{"compound": "tetragonal Al4P2AsSb", "space_group": "I-42m", "method": "PET-OMAD-S (machine-learned potential)", "G_VRH [GPa]": 36.30, "modulus of elasticity (Hill average) [GPa]": 92.75, "elastic stiffness constant C11 [GPa]": 103.1, "elastic stiffness constant C12 [GPa]": 54.16, "elastic stiffness constant C13 [GPa]": 52.47, "elastic stiffness constant C33 [GPa]": 100.5}
{"compound": "monoclinic K2Li2Cd2Se3S", "space_group": "C2", "system": "fixed Rb2Li2Cd2Se3S cell", "method": "HSE06", "calculated electronic band gap [eV]": 2.4}
{"compound": "tetragonal TaIrRhZn", "space_group": "I-4m2", "method": "PBEsol", "remark": "without LO-TO splitting", "highest optical phonon frequency at Γ [cm^-1]": 204}
{"compound": "cubic Ba2RhTaO6", "space_group": "Fm-3m", "method": "PBEsol", "compression modulus [GPa]": 183}
{"compound": "half-Heusler TiPtGe", "space_group": "F-43m", "method": "HSE06", "calculated electronic band gap [eV]": 1.6}
{"compound": "cubic Ba2ZrFeO6", "space_group": "Fm-3m", "method": "PET-OMat-S (machine-learned potential)", "V/N [Å^3/atom]": 14}
{"compound": "tetragonal KAuO", "space_group": "I4/mmm", "method": "LDA", "remark": "doubtful: it includes the strain energy of another functional's geometry", "formation enthalpy [eV atom⁻¹]": -1.0}
{"compound": "Hf3SnO8", "space_group": "I-42m", "method": "PBEsol", "Γ-point frequency of the computational cell's topmost phonon branch [cm^-1]": 701.1}
{"compound": "Sc2NbSiO7", "space_group": "Cm", "method": "PBEsol", "formation enthalpy [eV atom⁻¹]": -3.0}
{"compound": "tetragonal Cu10CoNi", "space_group": "I4/mmm", "system": "fixed Ir10CoNi cell", "method": "PET-OMat-S (machine-learned potential)", "remark": "without LO-TO splitting", "highest optical phonon frequency at Γ [cm^-1]": 175}
{"compound": "monoclinic MgSb2O6", "space_group": "C2/m", "method": "HISS+SOC", "calculated direct gap Eg,dir [eV]": 4.616, "hole effective mass mh* harmonically averaged over directions [m₀]": 3.724, "expt.": "MgSb2O6 (P42/mnm): band gap = 4.05 eV (powder, UV-vis diffuse reflectance)"}
{"compound": "rhombohedral LaPdAg2", "space_group": "R3m", "method": "AM05", "V/N [Å^3/atom]": 22}
{"compound": "NiPt", "space_group": "Pm-3m", "method": "r²SCAN", "calculated electronic band gap [eV]": 0.0, "expt.": "Pt0.5Ni0.5 (alloy, disordered fcc, Fm-3m): band gap = 0 eV (a metal, no gap)"}
{"compound": "Sr5MgS6", "space_group": "C2/m", "system": "-2.4% uniaxial strain along [010]", "method": "r²SCAN", "calculated electronic band gap [eV]": 2.9}
{"compound": "orthorhombic La4O4TeS", "space_group": "Cmmm", "method": "LDA", "remark": "doubtful", "average electron effective mass [m₀]": 0.66}
{"compound": "cubic IrPdCuAl", "space_group": "F-43m", "method": "r2SCAN+rVV10", "density of states N(E) averaged over approximately EF ± 0.2 eV [states/eV per atom]": 0.353, "Fermi-surface average of vF [10⁵ m/s]": 5.772}